DFT-r2SCAN predicts that Ge3TeS2 (space group #156) has a holes' distance to the next band at their edge of 2.21 eV.
RPBE gives the (111) surface plane of ScFePd6 (space group #225) an adsorption energy of O by RPBE of 0.17 eV, an adsorption energy of CO by RPBE of -1.54 eV and an adsorption energy of O less that of CO by RPBE of 1.713 eV.
DFT-HSE06 predicts that scheelite thorium orthogermanate has a volume of 12.7 Å³ per atom. Experimentally, ThGeO4 (I41/amd) has a volume of 14.24 Å³/atom (diffraction).
DFT-r2SCAN predicts that K4(CO3)2·3H2O (space group C2/c) has a net magnetic moment of 0.00 μB per atom.
DFT-r2SCAN predicts that the (302) surface plane of SrAg2In2 (space group #62) has a work function of 3.67 eV.
DFT-HSE06 predicts that LiCa4B3N6 (space group Im-3m) has a theoretical band gap of 3.36 eV.
DFT-r2SCAN gives GeSi15F64 (space group #215) a volume of 15.4 Å³ per atom.
DFT-r2SCAN predicts that CaLaMgTaO6 (space group #7) has a density of 6.47 g/cm³, an energy above competing phases of -23 meV/atom and a cohesive energy of 6.67 eV/atom.
DFT-r2SCAN gives the Se_{i} defect in Zr5O2N (space group #15) a volume that one added Se atom takes up of 25.0 Å³ and a change of the cell's net moment with one Se atom added of 0.00 μB.
DFT-HSE06 gives Cu2HgSnSe2S2 (space group #5) a theoretical band gap of 0.59 eV.
DFT-r2SCAN predicts that V5CAs3 (space group #193) has a bulk modulus of 155 GPa.
DFT-r2SCAN gives Ti3IrO (space group Cmcm) an elongation of the equilibrium shape of 1.1, a flatness of the equilibrium shape of 1.03, a share of the equilibrium shape on its main form of face of 23.6 %, a mean surface energy of the equilibrium shape of 2.09 J/m², a formation energy of a 5 nm particle of -1.379 eV per atom and a sphericity of the equilibrium shape of 0.95.
DFT-r2SCAN predicts that the (01-13) surface plane of AlSiCN (space group #156) (remark: may be polar) has a surface energy of 3.05 J/m².
evGW0 gives laffittite (AgHgAsS3) a theoretical band gap of 2.31 eV. Measurements on it find an optical gap of 1.9 eV (at an unstated temperature).
r2SCAN+rVV10 predicts that OsAl31Sb8As24 (space group #8) has a density of 4.07 g/cm³, an energy above competing phases of 95 meV/atom and a cohesive energy of 3.87 eV/atom.
DFT-HSE06 gives InSnSe3 (space group P-31m) a theoretical band gap of 0.72 eV.
DFT-r2SCAN predicts that CaCe2PN5 (space group #140) has a theoretical band gap of 0.62 eV.
r2SCAN+rVV10 gives the (21-31) surface plane of LaRh3Ge2 (space group #191) a work function of 4.15 eV.
r2SCAN+rVV10 predicts that Cs4Ca3Cl10 (space group #139) has a shear modulus of 12 GPa and a Young's modulus of 31 GPa.
DFT-r2SCAN predicts that the (112) surface plane of La3Pd4Ga7 (space group #12) has a work function of 3.65 eV.
r2SCAN+rVV10 predicts that the (10-11) surface plane of NiAs-type scandium monotelluride has a work function of 2.66 eV.
DFT-r2SCAN predicts that Au4BiP10 (space group R3m) has a shear modulus of 43 GPa and a Young's modulus of 111 GPa.
DFT-r2SCAN predicts that the (0001) surface plane of Hf3GeC2 (space group #194) has a surface energy of 2.36 J/m².
HSEsol gives KCa7Sn4Se16 (space group #12) a net magnetic moment of 0.00 μB per atom.
PET-MAD, on structures that it relaxed and DFT didn't gives the (10-12) surface of YMgNi2Sn2 (space group P-3m1) (remark: on (10−12), nearest to Ni and Sn) an energy of NH3's fragments side by side by a learned potential, which relaxed the structures of -0.51 eV.
HSE06 with spin-orbit coupling where it matters, at 300 K gives Cu2GaAlTe4 (space group #82) a density-of-states mass of the holes in HSE06 of 0.47 mₑ.
DFT-r2SCAN predicts that the (111) surface plane of Zr4CuGe (space group #124) has a surface energy of 1.90 J/m².
DFT-r2SCAN gives the (100) surface plane of bismuth orthoniobate (space group #36) a surface energy of 0.79 J/m².
DFT-r2SCAN predicts that the (110) surface of CaPd5Ge2 (space group I4/mmm) has a surface energy of 0.88 J/m².
DFT-r2SCAN predicts that Eu3HgO (space group #221) has a formation energy of -1.45 eV per atom.
r2SCAN+rVV10 gives the (100) surface plane of GaSb15Br48 (space group #8) a surface energy of 0.15 J/m².
DFT-r2SCAN predicts that the (001) surface of Y3Cu4Si4 (space group Immm) has a surface energy of 1.67 J/m².